DFT results

Crystal; Symmetry; System; observed; Functional; Remark; Result
rhombohedral CdZn3S3Se; R3m, no. 160; -; -; HSE06@PBE; -; "calculated maximum gap around the Fermi energy 2.568 eV; calculated energy gap between occupied and unoccupied states 2.568 eV"
trigonal InGa7Se7S; P3m1, no. 156; Vac_Se^{0} center (site 4 of 7), supercell of 48 atoms; -; HSE06@PBE; -; "calculated maximum gap around the Fermi energy 0.853 eV; calculated energy gap between occupied and unoccupied states 0.853 eV"
ZrOS; P213; N substituting for O, 1 in 8; -; PBE; doubtful: the moment doesn't fit the electron count, so bands are partly filled on this k-mesh; "calculated maximum gap around the Fermi energy 2.349 eV; calculated energy gap between occupied and unoccupied states 0.000 eV"
rhombohedral ScGaAl2O6; R3, no. 146; Al_Ga^{0} center, supercell of 40 atoms; -; HSE06; -; "calculated maximum gap around the Fermi energy 6.463 eV; calculated energy gap between occupied and unoccupied states 6.463 eV"
orthorhombic HfPtS2Se2; Imm2, no. 44; Al_Hf center, site fraction 1/4; -; r2SCAN+D3(BJ)-ATM; -; "calculated maximum gap around the Fermi energy 0.482 eV; calculated energy gap between occupied and unoccupied states 0.000 eV"
orthorhombic GeSiO4; Cmmm, no. 65; Al_Si center, site fraction 1/4; -; PBEsol; -; "calculated maximum gap around the Fermi energy 3.094 eV; calculated energy gap between occupied and unoccupied states 0.000 eV"
rhombohedral Ge4SSe2Te; R3m, no. 160; Se_Ge^{0} center (site 2 of 4), supercell of 32 atoms; -; r2SCAN; -; "calculated maximum gap around the Fermi energy 0.235 eV; calculated energy gap between occupied and unoccupied states 0.235 eV"
trigonal Mg4AsBr3Cl2; P31m, no. 157; Vac_Mg^{0} center (next to 2 As and 3 Br), supercell of 30 atoms; -; r2SCAN+rVV10; -; "calculated maximum gap around the Fermi energy 1.462 eV; calculated energy gap between occupied and unoccupied states 1.462 eV"
rhombohedral Ga5P3As2; R3m, no. 160; Pb_Ga center (site 2 of 5), site fraction 1/15; undoped GaAs0.4P0.6 (alloy, F-43m): band gap 2.1 eV (300 K); PBE; -; "calculated maximum gap around the Fermi energy 0.426 eV; calculated energy gap between occupied and unoccupied states 0.000 eV"
Al5Ga3Te4Se4; -; neutral Se vacancy (site 2 of 3) in a sheet, 32-atom cell; -; HSE06@PBE; -; "calculated maximum gap around the Fermi energy 1.407 eV; calculated energy gap between occupied and unoccupied states 1.407 eV"
Cu2O; Pn-3m; -; band gap 2.2 eV (0 K); HSE06; -; "calculated maximum gap around the Fermi energy 2.042 eV; calculated energy gap between occupied and unoccupied states 2.042 eV"
rocksalt zinc(II) oxide; Fm-3m, no. 225; Vac_O^{0} center, supercell of 32 atoms; undoped ZnO (P63mc): band gap 3.4 eV; PBE+D3(BJ); -; "calculated maximum gap around the Fermi energy 1.310 eV; calculated energy gap between occupied and unoccupied states 1.310 eV"
tetragonal InAlSb2; P-4m2, no. 115; Vac_Sb^{0} center, supercell of 32 atoms; -; PBEsol; -; "calculated maximum gap around the Fermi energy 0.368 eV; calculated energy gap between occupied and unoccupied states 0.000 eV"
monoclinic InGaO3; C2/m; Zn substituting for Ga, 25% Zn; undoped InGaO3 (β-Ga2O3 type, C2/m): band gap 3.3 eV (approximate); r2SCAN0; -; "calculated maximum gap around the Fermi energy 2.285 eV; calculated energy gap between occupied and unoccupied states 1.586 eV; net μ_spin per cell 1 Bohr magnetons; largest local magnetic moment (spin contribution) 0.658 Bohr magnetons"
rhombohedral LiNbF6 (lithium hexafluoroniobate); R-3, no. 148; Ru_Nb center, site fraction 1/4; -; HSE06@PBE; doubtful; calculated maximum gap around the Fermi energy 3.809 eV
monoclinic GaAl4P3As2; Cm, no. 8; -; -; B3LYP; -; "calculated maximum gap around the Fermi energy 2.799 eV; calculated energy gap between occupied and unoccupied states 2.799 eV"
tetragonal HfZrTiGeO8; I-4, no. 82; H_i^{0} center, supercell of 24 atoms; -; r2SCAN; -; "calculated maximum gap around the Fermi energy 3.355 eV; calculated energy gap between occupied and unoccupied states 0.000 eV"
W2S3Se; P3m1; P substituting for Se, 1 in 4; -; LDA; -; "calculated maximum gap around the Fermi energy 0.626 eV; calculated energy gap between occupied and unoccupied states 0.000 eV"
Cd7HgSe6Te2; Amm2; -; -; HSEsol; -; "calculated maximum gap around the Fermi energy 0.981 eV; calculated energy gap between occupied and unoccupied states 0.981 eV"
monoclinic CdHg2Te3; C2, no. 5; Cu_Hg center, site fraction 1/8; -; optB86b-vdW; -; "calculated maximum gap around the Fermi energy 0.556 eV; calculated energy gap between occupied and unoccupied states 0.000 eV"
trigonal HfSnSSe3; P3m1, no. 156; -; -; revTPSS; -; "calculated maximum gap around the Fermi energy 0.351 eV; calculated energy gap between occupied and unoccupied states 0.351 eV"
trigonal InGa3Al2N6; P3m1, no. 156; -; -; HSE06@PBE; -; "calculated maximum gap around the Fermi energy 2.194 eV; calculated energy gap between occupied and unoccupied states 2.194 eV"
orthorhombic K2MnS2; Ibam, no. 72; -; -; r2SCAN; -; "calculated maximum gap around the Fermi energy 1.763 eV; calculated energy gap between occupied and unoccupied states 1.763 eV"
monoclinic MgZnW2O8; P2, no. 3; Nb_W center (site 2 of 2), site fraction 1/4; -; PBE; -; "calculated maximum gap around the Fermi energy 3.029 eV; calculated energy gap between occupied and unoccupied states 0.000 eV"
rhombohedral CdSnO3 (cadmium metastannate); R32, no. 155; Nb_Sn center, site fraction 1/8; undoped CdSnO3 (Pnma): band gap 3.0 eV (powder); PBEsol; -; "calculated maximum gap around the Fermi energy 0.723 eV; calculated energy gap between occupied and unoccupied states 0.000 eV"
monoclinic La3Al3N2O6; Cm, no. 8; Vac_La^{0} center (next to 1 N and 3 O), supercell of 28 atoms; -; HSE06@PBE; -; "calculated maximum gap around the Fermi energy 2.326 eV; calculated energy gap between occupied and unoccupied states 1.469 eV; net μ_spin per cell 3 Bohr magnetons; largest local magnetic moment (spin contribution) 0.494 Bohr magnetons"
rhombohedral Mg2SnGeO6; R3, no. 146; -; -; HSE06@PBE; -; "calculated maximum gap around the Fermi energy 4.887 eV; calculated energy gap between occupied and unoccupied states 4.887 eV"
hexagonal BiTeI (bismuth telluride iodide); P6_3mc, no. 186; S_I center, site fraction 1/8; undoped BiTeI (trigonal polar layered, P3m1): band gap 0.36 eV (optical spectroscopy); HSE06; -; "calculated maximum gap around the Fermi energy 1.382 eV; calculated energy gap between occupied and unoccupied states 0.000 eV; net μ_spin per cell 0.999 Bohr magnetons; largest local magnetic moment (spin contribution) 0.264 Bohr magnetons"
MgZn4O5; I-4m2; Al substituting for Zn (site 2 of 2), 12.5% Al; Mg0.2Zn0.8O (wurtzite, P63mc): band gap 3.58 eV (film, 300 K, UV-Vis transmittance and reflectance); r2SCAN; -; "calculated maximum gap around the Fermi energy 1.520 eV; calculated energy gap between occupied and unoccupied states 0.000 eV"
wurtzite cadmium selenide; P6_3mc, no. 186; Vac_Se^{0} center, supercell of 36 atoms; undoped CdSe (P63mc): band gap 1.7 eV (300 K); RPBE; -; "calculated maximum gap around the Fermi energy 1.141 eV; calculated energy gap between occupied and unoccupied states 1.141 eV"
rhombohedral KPd2O3; R-3m, no. 166; -; -; HSE06; -; "calculated maximum gap around the Fermi energy 1.768 eV; calculated energy gap between occupied and unoccupied states 1.768 eV"
chalcopyrite magnesium silicon arsenide; I-42d, no. 122; -; band gap 1.83 eV; HSE06+D3(BJ); -; "calculated maximum gap around the Fermi energy 1.840 eV; calculated energy gap between occupied and unoccupied states 1.840 eV"